Computed values

When Cu₂GeO₃ (space group Cmc2₁) is calculated with HSE06, the calculated lowest direct bandgap is 2.10 eV and the bandgap calculated with spin–orbit coupling (SOC) is 1.85 eV. We ran HSE06 on LiYTe₂ (space group R3̄m) and found that its calculated lowest direct bandgap is 2.92 eV. We ran HSE06 on Cd₂HfO₄ (space group C2/m) and found that its calculated lowest direct bandgap is 3.33 eV and its bandgap calculated with spin–orbit coupling (SOC) is 3.25 eV. We ran HSE06 on CsAg₃Te₂ (space group C2/m) and found that its calculated lowest direct bandgap is 1.08 eV. When SrIn₂As₂ (space group P6₃/mmc) is calculated with HSE06, the calculated lowest direct bandgap is 0.27 eV. When Ga2SnTe (space group I-42d) is calculated with HSE06, the calculated lowest direct bandgap is 0.57 eV, the density is 5.33 g cm⁻³ and the E_compound − E_competing phases is 33 meV per atom. We ran HSE06 on Cs₂Zn₃SnP₄ (space group C222) and found that its calculated lowest direct bandgap is 0.90 eV. When InAsS3 (space group Cmc21) is calculated with HSEsol, the calculated lowest direct bandgap is 2.13 eV, the bandgap calculated with spin–orbit coupling (SOC) is 1.44 eV, the density is 4.34 g cm⁻³ and the E_compound − E_competing phases is 45 meV per atom. We ran HSE06 on Na₄UO₅ (space group I4/m) and found that its calculated lowest direct bandgap is 4.15 eV and its bandgap calculated with spin–orbit coupling (SOC) is 3.73 eV. We ran HSE06 on chalcopyrite ZnGeP2 (space group I-42d) and found that its calculated lowest direct bandgap is 2.01 eV and its bandgap calculated with spin–orbit coupling (SOC) is 1.86 eV. When it is measured, the smallest direct gap is 2.37 eV (chalcopyrite, 298 K) and the band gap is 2.05 eV (experimental pseudodirect gap quoted from Landolt-Börnstein). When Cu₂GaBS₄ (space group I4̄2m) is calculated with HSE06, the calculated lowest direct bandgap is 1.87 eV and the bandgap calculated with spin–orbit coupling (SOC) is 1.86 eV. We ran r2SCAN on Mg₂Cd₃TeS₄ (space group Cmc2₁) and found that its calculated lowest direct bandgap is 2.12 eV. When KAlTe₂ (space group I4/mcm) is calculated with HSE06, the calculated lowest direct bandgap is 2.59 eV, the density is 4.06 g cm⁻³ and the E_compound − E_competing phases is 11 meV per atom. When Y₃IrO₆ (space group R3̄) is calculated with HSE06, the calculated lowest direct bandgap is 3.85 eV. When SbCl₅ (space group P6₃/mmc) is calculated with HSE06, the calculated lowest direct bandgap is 2.91 eV. We ran HSE06 on In3GaO6 (space group R-3) and found that its calculated lowest direct bandgap is 3.14 eV and its bandgap calculated with spin–orbit coupling (SOC) is 3.06 eV. We ran HSE06 on Ba₂Ru₇O₁₈ (space group P1̄) and found that its calculated lowest direct bandgap is 1.19 eV. When Ag₂CdSnSeS₃ (space group Cm) is calculated with HSE06+D3, the calculated lowest direct bandgap is 1.20 eV, the density is 5.29 g cm⁻³ and the E_compound − E_competing phases is 27 meV per atom. We ran HSE06 on GaAlN₂ (space group Pna2₁) and found that its calculated lowest direct bandgap is 4.40 eV, its density is 4.76 g cm⁻³ and its E_compound − E_competing phases is 2 meV per atom. We ran HSE06 on Ag₃Ga₃SiSe₈ (space group P4̄) and found that its calculated lowest direct bandgap is 2.04 eV, its density is 5.19 g cm⁻³ and its E_compound − E_competing phases is 6 meV per atom. We ran r²SCANh on PbTi₂O₆ (space group C2/m) and found that its calculated lowest direct bandgap is 2.48 eV, its bandgap calculated with spin–orbit coupling (SOC) is 2.23 eV, its density is 6.18 g cm⁻³ and its E_compound − E_competing phases is 20 meV per atom. We ran HSE06 on Ce(AsO₄)F (space group Pnma) and found that its calculated lowest direct bandgap is 3.29 eV. We ran HSE06 on KCu₃Te₂ (space group C2/m) and found that its calculated lowest direct bandgap is 1.14 eV. When HfSnO₄ (space group P2/c) is calculated with HSE06+D3, the calculated lowest direct bandgap is 5.49 eV, the density is 8.44 g cm⁻³ and the E_compound − E_competing phases is 35 meV per atom. We ran HSE06 on LiNb₂O₅ (space group Cmcm) and found that its calculated lowest direct bandgap is 0.72 eV, its bandgap calculated with spin–orbit coupling (SOC) is 0.63 eV, its density is 4.54 g cm⁻³ and its E_compound − E_competing phases is 44 meV per atom. We ran HSEsol on Cu2GaAlTe4 (space group I-4) and found that its calculated lowest direct bandgap is 1.72 eV, its bandgap calculated with spin–orbit coupling (SOC) is 1.39 eV, its density is 5.70 g cm⁻³ and its E_compound − E_competing phases is 1 meV per atom. As measured, Cu2GaAlTe4 (alloy, I-42d) has a band gap of 1.45 eV (nanostructure). When weberite-type Na₂Te₂O₇ is calculated with r²SCANh, the calculated lowest direct bandgap is 2.60 eV, the density is 5.07 g cm⁻³ and the E_compound − E_competing phases is -52 meV per atom. We ran HSE06 on Y₂TeSe₂ (space group Immm) and found that its calculated lowest direct bandgap is 2.52 eV. We ran HSE06 on ZnAl₄As₄Se (space group R3m) and found that its calculated lowest direct bandgap is 2.48 eV. When Ag₂ZnSiO₄ (space group Pc) is calculated with HSE06, the calculated lowest direct bandgap is 2.34 eV and the bandgap calculated with spin–orbit coupling (SOC) is 2.18 eV. We ran HSE06 on InAsTe₃ (space group C2/m) and found that its calculated lowest direct bandgap is 0.35 eV, its bandgap calculated with spin–orbit coupling (SOC) is 0.18 eV, its density is 5.35 g cm⁻³ and its E_compound − E_competing phases is 105 meV per atom. We ran HSE06 on Ag2W2O7 (space group P-1) and found that its calculated lowest direct bandgap is 2.87 eV.